Task: estimate the r²SCAN+D4 result for arsenic trioxide [Pc].
Answer: formation energy -1.25 eV per atom
In experiments on As2O3 (claudetite, P21/c), the formation enthalpy is -655.88 kJ/mol (298 K).

Task: estimate the r²SCAN+U result for SrNiWO6 [P312].
Answer: density 6.00 g/cm³ and energy relative to competing phases 122 meV atom⁻¹

Task: estimate the HSE06 result for Ag2CuSbS3 [Cc].
Answer: theoretical E_gap 1.47 eV

Task: estimate the r²SCAN+rVV10 result for zirconium diiodide [Pmn21].
Answer: density 5.94 g/cm³, energy relative to competing phases -58 meV atom⁻¹ and atomisation energy per atom 4.01 eV per atom

Task: estimate the r²SCAN+rVV10 result for Tl3Bi2O4Cl3 [P4/mmm].
Answer: formation energy -1.25 eV per atom

Task: estimate the HSE06+D3 result for PtBTe3 [R-3].
Answer: density 9.17 g/cm³ and energy relative to competing phases 43 meV atom⁻¹

Q: What does r²SCAN+rVV10 give for FeGa2Se4 [I-4]?
A: The shear modulus μ is 17 GPa and the tensile modulus is 46 GPa.

Task: estimate the r²SCAN+D4 result for AlPNCl5 [P-1].
Answer: total magnetic moment per atom 0.00 μB/atom

Q: What does HSE06 give for lithium cobalt arsenate [I-42d]?
A: The formation energy is -1.61 eV per atom.

Q: What does r²SCAN+rVV10 give for Ta2NSe2 [P-3m1]?
A: The mean atomic volume is 17.3 A^3/atom.

Task: estimate the r²SCAN+rVV10 result for CrThO4(IO3)2 [P212121].
Answer: formation energy -1.62 eV per atom

Task: estimate the PBE result for Pt3Sn [I4/mmm].
Answer: mean atomic volume 16.8 A^3/atom
In experiments on Pt3Sn (Pm-3m), the volume is 16.00 Å³/atom (diffraction).

Task: estimate the r²SCAN+U result for potassium hexafluorocobaltate(III) [P21/c] (non-spin-polarized).
Answer: mean atomic volume 15.6 A^3/atom

Q: What does r²SCAN give for NpCoB4 [Pbam]?
A: The density is 9.77 g/cm³, the energy relative to competing phases is -18 meV atom⁻¹, the atomisation energy per atom is 6.17 eV per atom and the DOS at EF is 0.43 per eV per atom.

Task: estimate the r²SCAN result for RuSbO4 [I41md].
Answer: max. atomic moment 0.56 μB, magnetisation μ0M 0.00 T and energy of the lowest non-ferromagnetic order relative to the ferromagnetic state -12.5 meV per magnetic atom

Q: What does r²SCAN+rVV10 give for EuPb3 [Pm-3m]?
A: The density is 10.98 g/cm³, the energy relative to competing phases is -100 meV atom⁻¹, the atomisation energy per atom is 3.44 eV per atom and the DOS at EF is 0.26 per eV per atom.

Q: What does PBE give for Er2Pt2Sn [P4/mbm]?
A: The mean atomic volume is 21.8 A^3/atom.

Task: estimate the PBE result for Ta3Os4IrB2 [P4/mbm].
Answer: total magnetic moment per atom 0.00 μB/atom

Task: estimate the r²SCAN result for Cu2MgTiO4 [Pnnm] (non-spin-polarized).
Answer: density 4.84 g/cm³ and atomisation energy per atom 5.39 eV per atom

Task: estimate the r²SCAN result for Co3Be2Si [P-3m1].
Answer: density 6.80 g/cm³, energy relative to competing phases -16 meV atom⁻¹, atomisation energy per atom 4.84 eV per atom and DOS at EF 0.24 per eV per atom

Task: estimate the HSEsol result for NaIn3Te4 [I422].
Answer: theoretical minimum direct band gap 1.50 eV, density 5.95 g/cm³ and energy relative to competing phases 32 meV atom⁻¹

Task: estimate the r²SCAN result for lithium dimolybdate [C2].
Answer: total magnetic moment per atom 0.00 μB/atom

Task: estimate the r²SCAN+U result for SrCaMnTiO6 [Pma2].
Answer: spin polarisation of the current along its most favourable direction 0.0 %, largest altermagnetic band splitting 0.00 eV, average altermagnetic spin splitting 0.000 eV and stabilization energy of the best altermagnetic state over the best non-altermagnetic state -0.2 meV per magnetic atom

Q: What does r²SCAN+U+rVV10 give for CrNbCl6 [C2/m]?
A: The formation energy is -1.41 eV per atom.